First-principles data

Crystal  Space group  Case  Theory  Result  lab value
Ga3Al3As5Sb  P3m1  +1% biaxial strain in the (0001) plane  GGA-PBEsol  minimum optical phonon frequency ω_min at the Γ point (imaginary modes negative) 36.80 cm-1  -
GeSi3  P-4m2  ε_biax = +2% in the (100) plane  GGA-PBE  volume per atom 22 Å³ per atom  -
CdCuO2  P4/mmm  -  SevenNet-l3i5 (machine-learned potential)  shear modulus (VRH average) 45.27 GPa; Young's modulus (Voigt–Reuss–Hill average) 121.8 GPa; single-crystal elastic constant C11 264.7 GPa; single-crystal elastic constant C12 164.1 GPa; single-crystal elastic constant C13 51.34 GPa; single-crystal elastic constant C33 184.2 GPa  -
MoSSe  -  sheet  SCAN  calculated energy band gap 1.6 eV  -
Bi2GeSb2Te7  P-3m1  -  rev-vdW-DF2  volume per atom 32 Å³ per atom  -
GaIn3P4  P3m1  -  HSE06+D3(BJ)  calculated energy band gap 1.4 eV  In0.75Ga0.25P (P63mc): band gap = 1.6 eV (nanostructure, 10 K, photoluminescence assigned to band-to-band emission)
Na2Li2AsBr  R3m  -  GGA-PBEsol  volume per atom 25 Å³ per atom  -
GaN8Sc7  P-6m2  -  GGA-PBEsol  mass per unit volume 3.982 g/cm^3; mean distance to the closest neighbouring atom 2.118 angstrom; lattice parameter along the a axis 3.668 angstrom; unit-cell parameter c 17.77 angstrom; average distance from the Sc site to its 4 nearest neighbors 2.141 angstrom  -
wurtzite GaSb  P63mc  -  WC  formation enthalpy -0.1 eV atom⁻¹  GaSb (F-43m): formation enthalpy = -41.8 kJ/mol (298 K)
Cl4I2Li3Na3  P2/m  -  GGA-PBEsol  volume per atom 22 Å³ per atom  -
Mo2S5Se3SnTa  P3m1  -  r²SCAN  electronic DOS in a window of about ±0.4 eV centered on the Fermi energy 0.310 states/eV per atom  -
Heusler Ni2MnSn  Fm-3m  -  GGA-PBE  minimum optical phonon frequency ω_min at the Γ point (imaginary modes negative) 129.6 cm-1  -
CdHgSe5Zn3  Imm2  -  PET-MAD-S 1.6 (machine-learned potential)  volume per atom 25 Å³ per atom  -
Hf4N5Zr  R-3m  P = 5 GPa  GGA-PBEsol  lattice parameter along the a axis 3.162 angstrom; unit-cell parameter c 38.90 angstrom; mass per unit volume 12.94 g/cm^3; mean distance to the closest neighbouring atom 2.229 angstrom; shortest N–neighbor distance in the first coordination shell 2.210 angstrom; distance from N to its farthest first-shell neighbor 2.276 angstrom  -
CGe4Pb4Sn  R3m  -  r²SCAN  formation enthalpy 0.5 eV atom⁻¹  -
Hf2NbO6  P-3m1  ε_biax = +3% in the (0001) plane  r²SCAN  lattice parameter along the a axis 3.643 angstrom; unit-cell parameter c 8.414 angstrom; mass per unit volume 9.376 g/cm^3; mean distance to the closest neighbouring atom 2.137 angstrom; shortest O–neighbor distance in the first coordination shell 2.124 angstrom; distance from O to its farthest first-shell neighbor 2.574 angstrom  -